Calculated properties

Compound, Symmetry, Case, Method, Remark, Result, measured
orthorhombic WZr, "Cmmm, orthorhombic", -, DFT-PBEsol, -, DOS within ~0.2 eV of E_F 1.187 states/eV per atom; avg. Fermi velocity v_F 5.253 10⁵ m/s; G_H 49.09 GPa; VRH Young's modulus 135.0 GPa; Poisson's ratio (Voigt–Reuss–Hill average) 0.375; longitudinal acoustic velocity (polycrystalline average) 4.396 km s⁻¹, -
trigonal N₆Sc₅Y, "P3̄m1, trigonal", -, PET-OMAD-S (machine-learned potential), without LO-TO splitting, top zone-centre optical mode 649 1/cm, -
AuInCr4Se8, F-43m, -, DFT-PBEsol, -, formation energy per atom -0.43 eV/atom, -
monoclinic N₈Nb₇Zr, "C2/m, monoclinic", -, PET-OMAD-S (machine-learned potential), -, formation energy per atom -1.31 eV/atom, -
orthorhombic cesium tetrabromozincate, "Pnma, orthorhombic", uniaxial strain ε = +0.5% along [010], DFT-PBE, -, m_h* (harmonic average over directions) 1.217 m0; total energy per atom referenced to zero strain 0.015 meV per atom; tension-positive uniaxial stress 0.060 GPa, -
half-Heusler PtSbSc, -, -, DFT-PBEsol, -, frequency of the lowest Γ-point optical mode (negative values denote imaginary frequencies) 157.9 1/cm, -
HfB2, P6/mmm, on the lattice of NbB2, DFT-PBEsol, without LO-TO splitting, top zone-centre optical mode 854 1/cm, -
1T-HfS2, P-3m1, -, rev-vdW-DF2, without LO-TO splitting, top zone-centre optical mode 328 1/cm, "highest zone-centre phonon = 340.2 cm⁻¹ (1T, 300 K, Raman scattering)"